## AlBAs2 [R3m]
r2SCAN results
remark: without LO-TO splitting
top zone-centre optical mode: 638 1/cm

## Ag4NiAu [P4/mmm]
LDA results
density of states within about 0.2 eV of the Fermi energy: 0.430 states/eV per atom

## AgCdCl3 [P-31m]
SevenNet-0 (machine-learned potential) results
formation energy: -0.92 eV atom⁻¹

## TiRu6Rh [Fm-3m]
HSE06 results
density of states within about 0.2 eV of the Fermi energy: 0.888 states/eV per atom

## LuSb2O4Cl [P4/mmm], +2.4% biaxial strain in the (100) plane
r2SCAN+D3(BJ) results
remark: without LO-TO splitting
top zone-centre optical mode: 574 1/cm

## Ti2CaS5 [C2]
MACE-MPA-0 (machine-learned potential) results
formation energy: -1.33 eV atom⁻¹

## Pt3SeS5 [P3m1]
rVV10 results
Voigt–Reuss–Hill shear modulus: 34.76 GPa
Young's modulus E in the Hill approximation: 85.58 GPa
elastic constant C11: 185.4 GPa
elastic constant C12: 56.24 GPa
elastic constant C13: 30.83 GPa
elastic constant C33: 34.90 GPa

## PbZr3Ba4O12 [Im-3m], -0.8% uniaxial strain along [111]
r2SCAN results
cell volume per atom: 15.0 Å3/atom

## ordered AgGa0.5Al0.5O2 [I-4]
PBEsol results
remark: doubtful: the cell is unstable against strain in DFT
elastic constant C11: 138.1 GPa
elastic constant C12: 137.6 GPa
elastic constant C13: 107.5 GPa
elastic constant C33: 126.7 GPa
elastic constant C44: -8.00 GPa

## ordered In0.75Al0.25P0.75As0.25 [Amm2]
r2SCAN results
cell volume per atom: 25.0 Å3/atom

## GeO2 [I41/amd]
PET-MAD-S 1.6 (machine-learned potential) results
cell volume per atom: 10.3 Å3/atom
experiment: GeO2 (P42/mnm): volume 9.21 Å³/atom (diffraction)

## Ca4NiPt3Ga2 [Cm]
HSE06 results
formation energy: -0.86 eV atom⁻¹

## ordered Sn0.25Ge0.75 [R3m]
optB88-vdW results
cell volume per atom: 27.7 Å3/atom

## InKCl3 [R3], +0.5% biaxial strain in the (0001) plane
PBEsol results
total energy per atom referenced to zero strain: 0.113 meV atom⁻¹
half-trace of the in-plane stress tensor (compression negative): 0.115 GPa

## InScO3 [Pmn21]
GW (G₀W₀@r2SCAN) results
theoretical VBM–CBM gap: 3.69 eV

## Te [C2]
PBEsol results
unit-cell edge length a: 7.473 Å
b-axis lattice constant: 4.312 Å
c: 5.959 Å
crystallographic density D_x: 6.620 g/cm3
⟨d_NN⟩: 2.912 Å
average distance from Te to its 2 nearest neighbors: 2.913 Å
experiment: Te (A8, P3121): density 6.23 g/cm³ (X-ray)

## AlAu [Pm-3m]
PET-OMAD-S (machine-learned potential) results
formation energy: -0.28 eV atom⁻¹
experiment: AlAu (β): formation enthalpy -77.4 kJ/mol

## CsI [P63/mmc]
PBEsol results
lowest optical phonon frequency at Γ (imaginary shown as negative): 18.81 1/cm

## GaYSe2 [Pm]
PBEsol+SOC results
harmonic mean of the directional hole effective masses: 0.099 mₑ

## AlAuSe2 [C2/c]
r2SCAN results
conduction-band effective mass: 0.30 mₑ

## Al3NP2 [C222]
LDA results
remark: doubtful: it includes the strain energy of another functional's geometry
formation energy: -0.80 eV atom⁻¹

## Pd5Mg [Cmmm], at 3 GPa
LDA results
density of states within about 0.2 eV of the Fermi energy: 0.985 states/eV per atom

## TiScBa2O6 [Fm-3m]
LDA results
lowest optical phonon frequency at Γ (imaginary shown as negative): 121.5 1/cm

## AlB3P2As2 [P3m1]
revTPSS results
theoretical VBM–CBM gap: 0.00 eV

## Mn2B [I4/mcm]
PBEsol results
density of states within about 0.2 eV of the Fermi energy: 0.801 states/eV per atom

## CdPd2Pt [Cmmm]
HSE12s results
theoretical VBM–CBM gap: 0.00 eV

## Ga2Se2Te [I41md], +4.5% biaxial strain in the (100) plane, other dimensions held
PBEsol results
total energy per atom referenced to zero strain: 18.66 meV atom⁻¹
half-trace of the in-plane stress tensor (compression negative): 2.168 GPa

## SnSi8C [R3m]
r2SCAN results
remark: without LO-TO splitting
top zone-centre optical mode: 734 1/cm

## Sn2InAgBa [Imm2]
r2SCAN+SOC results
cell volume per atom: 28.7 Å3/atom

## ZnCa2Sr [P4/mmm]
PBEsol results
remark: without LO-TO splitting
top zone-centre optical mode: 165 1/cm

## scheelite WCaO4, +1.5% biaxial strain in the (001) plane, other dimensions held
RS-DDH results
theoretical VBM–CBM gap: 6.75 eV

## SnAlRu2 [P4/mmm]
PET-OMAD-S (machine-learned potential) results
bulk modulus: 199 GPa